MnC6O2N10H8 (Aea2): calculated and measured properties

### Volume
| source | value | notes |
|---|---|---|
| r2SCAN+rVV10 | 9.39 Å³/atom | calculated |
| expt. | 9.71 Å³/atom | 113 K, diffraction |